First-principles data

With GGA-PBEsol, we obtain for AlGa2PAs2 (space group P3m1) a V/N of 22 Å3/atom. With PET-OMAD-S (machine-learned potential), we obtain for Cd6Se3Te2S (space group Cm) a V/N of 29 Å3/atom. With GGA-PBEsol, we obtain for Pb3Se2Te (space group Immm) a V/N of 30 Å3/atom. Calculations on C49 ZrSi2 with GGA-PBEsol yield a V/N of 16 Å3/atom. When ZrSi2 (Cmcm) is measured, the volume is 16.71 Å³/atom (diffraction). With SevenNet-0+D3(BJ) (machine-learned potential), we obtain for NbTaY2O8 (space group P2) a V/N of 12 Å3/atom. With vdW-DF-cx, we obtain for NiIrMo6 (space group Pm-3) a V/N of 15 Å3/atom. Calculations on Bi2Ag2TeSCl4 (space group Amm2) with SevenNet-l3i5+D3(BJ) (machine-learned potential) yield a V/N of 25 Å3/atom. Calculations on ScYAlN3 (space group Cc) with PET-OMAD-S (machine-learned potential) yield a V/N of 14 Å3/atom.